First-principles data

When V3O7 [C2/m] is calculated with r2SCAN meta-GGA (remark: the magnetic order is undecided), the largest atomic magnetic moment is 0.74 μB, the μ_0M_s is 0.10 T, the magnitude of the spin polarisation of the Fermi-level density of states is 85 % and the magnetic energy difference ΔE = E$_{other}$ − E$_{FM}$ (lowest-energy other order) is 1 meV per magnetic atom.
When Y$_8$ON$_7$ [Fm$\bar{3}$m, cubic] is calculated with r2SCAN meta-GGA, the E$_{surf}$ for the lowest-energy termination of the most easily formed face is 1.14 J/m^2 and the WF of the most easily formed facet in its most stable termination is 1.65 eV.
When La$_2$O$_2$(O$_2$) [P$\bar{1}$, triclinic] is calculated with r2SCAN meta-GGA, the bulk modulus K is 96 GPa.
We ran r2SCAN+U on Mg4NiO5 [Ama2] and found that its magnetic energy difference ΔE = E$_{other}$ − E$_{FM}$ (lowest-energy other order) is -60 meV per magnetic atom.
When a (13$\bar{3}$)-oriented Rb$_3$Sc$_8$S$_{12}$ surface [C2/m, monoclinic] is calculated with r2SCAN+rVV10, the electron work function is 2.81 eV.
When a (100)-oriented AgCu$_2$TaTe$_4$ surface [P$\bar{4}$2m, tetragonal] is calculated with r2SCAN meta-GGA, the surface energy γ is 0.37 J/m^2.
When a (10$\bar{1}$2)-oriented C40 tungsten silicide surface is calculated with r2SCAN+rVV10, the surface energy γ is 2.31 J/m^2.
We ran r2SCAN meta-GGA on AgCr$_2$As$_2$S$_4$ [P$\bar{3}$m1, trigonal] and found that its calculated density is 4.85 g/cm^3, its signed distance to the hull of all other phases (positive above) is 64 meV/atom, its cohesive energy is 3.62 eV/atom and its DOS at the Fermi level is 0.28 per eV per atom.
We ran r2SCAN meta-GGA on ScVRu$_2$ [Fm$\bar{3}$m, cubic] and found that its root-mean-square Fermi speed ⟨v_F²⟩^(1/2) is 5.51 10⁵ m/s, its a-axis plasma frequency is 3.17 eV, its plasma frequency along the b axis is 3.17 eV and its intraband plasma frequency for c-axis polarisation is 3.17 eV.
We ran r2SCAN meta-GGA on Fe$_4$Co$_5$Ge$_2$ [P$\bar{4}$m2, tetragonal] and found that its calculated density is 8.25 g/cm^3, its signed distance to the hull of all other phases (positive above) is 46 meV/atom, its cohesive energy is 4.70 eV/atom and its DOS at the Fermi level is 0.20 per eV per atom.
When Hf$_2$As$_4$O$_{13}$ [P2$_1$, monoclinic] is calculated with HSE06 hybrid DFT, the calculated direct band gap is 4.60 eV and the calculated band-gap energy (incl. SOC) is 4.53 eV.
When SrLaZnSbO6 [Pc] is calculated with HSE06 hybrid DFT, the calculated direct band gap is 4.34 eV and the calculated band-gap energy (incl. SOC) is 4.34 eV.
When Li on Be's site in SrBe2N2 [I4/mcm] is calculated with r2SCAN, against HSE06's band edges, the acceptor transition level of the dopant relative to the valence-band maximum is 0.99 eV and the depth of the defect's deepest level from the nearer band edge is 0.99 eV.
We ran r2SCAN meta-GGA on Sr$_2$CaB$_2$N$_4$ [R$\bar{3}$m, rhombohedral] and found that its modulus of elasticity in shear is 40 GPa and its elastic modulus (E) is 104 GPa.
When Ga0.5Al1.5O3 (alloy, R-3c) is measured, the band gap is 7.88 eV (film, XPS energy-loss onset). We ran HSE06 hybrid DFT on ordered Ga$_{0.5}$Al$_{1.5}$O$_3$ [P2$_1$/m, monoclinic] and found that its calculated VBM–CBM gap is 5.77 eV.
When a (11$\bar{2}$0)-oriented ordered NaBa$_{1.5}$Sr$_{1.5}$CaB$_3$N$_6$ surface [R$\bar{3}$m, rhombohedral] is calculated with r2SCAN meta-GGA, the surface energy γ is 1.25 J/m^2.
We ran r2SCANh on Tl4Sr8PdNb10MoO40 [P4/m] and found that its calculated band-gap energy (incl. SOC) is 1.84 eV, its calculated density is 5.91 g/cm^3 and its signed distance to the hull of all other phases (positive above) is 31 meV/atom.
We ran r2SCAN meta-GGA on Y$_8$ThC$_2$N$_4$F$_6$ [Cm, monoclinic] and found that its bulk modulus K is 132 GPa.
We ran DD-r2SCANH with spin-orbit coupling on ZnGaBr$_3$ [P2$_1$/c, monoclinic] and found that its DD-r²SCANH E$_g$(min. direct) − E$_g$(fundamental) is 0.00 eV.
When KLa$_4$P$_3$Te$_2$ [R$\bar{3}$m, rhombohedral] is calculated with HSE06 hybrid DFT, the ΔE$_f$ is -1.73 eV/atom.
We ran r2SCAN meta-GGA on WCo$_3$Ni$_2$ [P$\bar{6}$2m, hexagonal] (remark: the magnetic order is undecided) and found that its largest atomic magnetic moment is 1.73 μB, its μ_0M_s is 0.87 T, its magnitude of the spin polarisation of the Fermi-level density of states is 31 % and its magnetic energy difference ΔE = E$_{other}$ − E$_{FM}$ (lowest-energy other order) is 3 meV per magnetic atom.
We ran r2SCAN+U on K$_4$Ti$_3$Cl$_{10}$ [P2$_1$/c, monoclinic] and found that its largest atomic magnetic moment is 1.52 μB, its μ_0M_s is 0.00 T and its magnetic energy difference ΔE = E$_{other}$ − E$_{FM}$ (lowest-energy other order) is -39 meV per magnetic atom.
We ran r2SCAN meta-GGA on NaLaZr$_7$O$_{16}$ [R3, rhombohedral] and found that its ΔE$_f$ is -3.65 eV/atom.
When YMnGe [P4/nmm, tetragonal] is calculated with r2SCAN meta-GGA, the net magnetic moment μ is 0.00 μB per atom.
We ran r2SCAN meta-GGA on KThPt$_4$ [P6/mmm, hexagonal] and found that its modulus of elasticity in shear is 13 GPa and its elastic modulus (E) is 35 GPa.
We ran r2SCAN meta-GGA on CuSc7O12 [R3] and found that its ΔE$_f$ is -3.38 eV/atom.
When tetragonal Sr2NiRuO6 [P4/mbm, #127] is calculated with r2SCAN meta-GGA, the calculated density is 6.16 g/cm^3, the signed distance to the hull of all other phases (positive above) is 54 meV/atom, the cohesive energy is 5.16 eV/atom and the DOS at the Fermi level is 0.20 per eV per atom.
We ran r2SCAN meta-GGA on Ni$_{13}$Pd$_5$In$_6$N$_4$ [P4/mmm, tetragonal] and found that its V/N is 12.5 Å3/atom.
When BaSr$_2$La$_3$Te$_6$ [P$\bar{4}$m2, tetragonal] is calculated with r2SCAN+rVV10, the V/N is 35.9 Å3/atom.
When ordered LiBa$_{0.5}$Sr$_{0.5}$Sb [Pmc2$_1$, orthorhombic] is calculated with r2SCAN meta-GGA, the ΔE$_f$ is -1.13 eV/atom.
When the (011) surface of PdS2 [C2/c] is calculated with r2SCAN+rVV10, the surface energy γ is 0.85 J/m^2.
In the lab, BaFe2Se3 (orthorhombic Pnma) shows an ordered moment of 2.8 μB (powder, for Fe, neutron scattering). When BaFe$_2$Se$_3$ [Pm, monoclinic] is calculated with r2SCAN+rVV10, the largest atomic magnetic moment is 3.17 μB, the μ_0M_s is 0.00 T and the magnetic energy difference ΔE = E$_{other}$ − E$_{FM}$ (lowest-energy other order) is -179 meV per magnetic atom.